Co8NbTiW2 (P3m1, #156) was studied in DFT (PBEsol), where its mean density of states in a window of roughly ±0.4 eV centred on E_F equals 1.473 states/eV per atom, its degree of spin polarisation around E_F equals -2.83 % and its maximum spin magnetic moment on a single atom equals 0.397 μ_B.
CLi2Mg2S (P4mm, #99) was studied in r2SCAN meta-GGA, where its theoretical minimum vertical band gap equals 1.675 eV.
ordered Sb2Se0.5Te2.5 (C2/m, #12) (under uniaxial strain of -1.5% in the [100] direction, other dimensions fixed) was studied in DFT-LDA, where its average nearest-neighbor distance ⟨d_NN⟩ equals 2.987 angstrom, its distance from tellurium to the closest atom in its first coordination shell equals 2.972 angstrom and its maximum first-shell Te–neighbour separation r_max equals 3.087 angstrom.
TaSbO5 (I4mm) was studied in LDA+U, where its average volume per atom equals 18.3 Å³/atom.
BiCsO3 (Pm-3m, #221) (using the RbBiO3 cell parameters) was studied in DFT (PBEsol), where its bulk modulus B equals 117 GPa.
Within DFT (PBEsol), ordered AlP0.5Sb0.5 (P3m1, #156) (under uniaxial strain of -1.5% in the [11-20] direction, other dimensions fixed) (remark: doubtful: the gap is so narrow that the bands may be inverted) is found to have an average electron effective mass of 0.17 m₀.
Within DFT-LDA, TiW (P21/m, #11) ((001)-plane biaxial strain: +1%) is found to have an average volume per atom of 15.5 Å³/atom.
Within MACE-MPA-0 (machine-learned potential), Ge2ZrTiO6 (I4mm) (remark: without LO-TO splitting) is found to have a top zone-centre optical mode of 845 1/cm.
Within r2SCAN meta-GGA, ZnSn2GeO4 (Cm) is found to have a theoretical electronic band gap of 1.53 eV.
Within DFT-LDA, K6MnSe4 (P63mc, #186) (ferromagnetic configuration) is found to have a maximum spin magnetic moment on a single atom of 4.022 μ_B.
AuNi2Sn (Fm-3m, #225) (using the PdNi2Sn cell parameters) was studied in DFT (PBEsol), where its mean density of states in a window of roughly ±0.2 eV centred on E_F equals 0.484 states/eV per atom, its ⟨v_F⟩ equals 7.106 10⁵ m/s and its maximum spin magnetic moment on a single atom equals 0.000 μ_B.
Within PET-OMat-S (machine-learned potential), Co5CuPt2 (P3m1, #156) ((0001)-plane biaxial strain: +1%) is found to have a strain energy of 3.073 meV/atom and a mean in-plane stress (negative in compression) of 3.857 GPa.
Within WC, InN3Sc2 (I4/mmm, #139) ((001)-plane biaxial strain: -1.5%) is found to have an average volume per atom of 11.5 Å³/atom.
Within DFT (PBE), OsPTi (P-62m, #189) ((10-10)-plane biaxial strain: -2%) (remark: doubtful: the average over energy may be far from the value at the Fermi level itself, and can even change the other way) is found to have a mean density of states in a window of roughly ±0.2 eV centred on E_F of 0.710 states/eV per atom.
Within DFT (PBEsol), N6Nb5Ta (P-62m, #189) ((0001)-plane biaxial strain: -1.6%) is found to have a lattice parameter a of 5.036 angstrom, a c lattice constant of 5.564 angstrom, a density ρ of 9.912 g/cm3, an average nearest-neighbor distance ⟨d_NN⟩ of 2.174 angstrom, a distance from tantalum to the closest atom in its first coordination shell of 2.169 angstrom and a maximum first-shell Ta–neighbour separation r_max of 2.169 angstrom.
CdMg4O6Zn (P-3m1, #164) (+2% axial strain in the [11-20] direction) was studied in DFT (PBE), where its theoretical electronic band gap equals 2.22 eV.
As measured, Co (Fm-3m) has a C12 of 160 GPa (298 K) and a C44 of 92 GPa (298 K). As measured, Co (cubic close-packed (fcc), nanocrystalline, Fm-3m) has an ordered moment of 1.8 μB (film, 21.6 nm, for Co, 300 K, SQUID magnetometry). Within DFT (PBE), face-centered cubic cobalt is found to have an elastic constant C12 of 174.8 GPa, an elastic constant C44 of 146.1 GPa and a maximum spin magnetic moment on a single atom of 1.643 μ_B.
Fe9Pd2Pt (P4/mmm, #123) was studied in AM05 (remark: doubtful: it includes the strain energy of another functional's geometry), where its enthalpy of formation equals 0.05 eV/atom.
Within rev-vdW-DF2, ordered ReS0.5Se1.5 (Cm, #8) is found to have a theoretical electronic band gap of 0.00 eV.
Rb4HCl3 (P4/mmm) was studied in PBEsol+D3, where its elastic constant C13 equals 4.36 GPa, its elastic constant C33 equals 35.50 GPa, its elastic constant C44 equals 4.75 GPa, its Poisson's ratio from the Hill-averaged bulk and shear moduli equals 0.278, its longitudinal sound velocity v_l (polycrystalline) equals 3.083 km/s and its speed of sound (shear waves, polycrystal) equals 1.710 km/s.
B2C2La (P4/mbm, #127) (+1.5% axial strain in the [110] direction) was studied in DFT (PBEsol), where its mean ε_trans equals -0.340 %.
Within WC, Ru3Si2 (P-6m2, #187) (remark: doubtful: it includes the strain energy of another functional's geometry) is found to have an enthalpy of formation of -0.13 eV/atom.
Within DFT-LDA, a sheet of RuNiCl6 is found to have a conduction band minimum below the vacuum level of 5.83 eV.
Within DFT (PBEsol), Sn2WSiO8 (R3m) is found to have an average volume per atom of 26.6 Å³/atom.
Co5Ir3 (Fmm2, #42) was studied in DFT (PBEsol), where its lattice parameter a equals 5.199 angstrom, its cell parameter along the b axis equals 8.298 angstrom, its c lattice constant equals 8.853 angstrom, its density ρ equals 15.15 g/cm3, its average nearest-neighbor distance ⟨d_NN⟩ equals 2.518 angstrom and its distance from iridium to the closest atom in its first coordination shell equals 2.502 angstrom.
Within DFT (PBEsol), ordered In0.75Ga0.25P (Amm2, #38) is found to have an enthalpy of formation of -0.24 eV/atom.
Within PBE+U, F6K2MnZn (P4/mmm, #123) is found to have a maximum spin magnetic moment on a single atom of 4.650 μ_B.
Within DFT (PBEsol), a freestanding sheet of bismuth(III) selenide (Bi2Se3) (remark: without LO-TO splitting) is found to have a top zone-centre optical mode of 183 1/cm.
Experiment gives GaAs (P63mc) a highest zone-centre phonon of 267 cm⁻¹ (nanostructure, Raman scattering at room temperature). wurtzite gallium arsenide (P63mc, #186) was studied in r2SCAN meta-GGA (remark: without LO-TO splitting), where its top zone-centre optical mode equals 271 1/cm.
Al4SSeTe2 (P3m1, #156) (at 4 GPa) was studied in PBE+D3(BJ), where its lowest zone-centre optic mode frequency (negative when imaginary) equals 37.60 1/cm.
Within vdW-DF-cx, Ge2SSe7Si2 (Cm, #8) (remark: doubtful) is found to have a mean density of states in a window of roughly ±0.4 eV centred on E_F of 0.216 states/eV per atom.
Within PBE0, GeP2Pb (P3m1, #156) ((0001)-plane biaxial strain: -1.2%) is found to have a theoretical electronic band gap of 1.22 eV.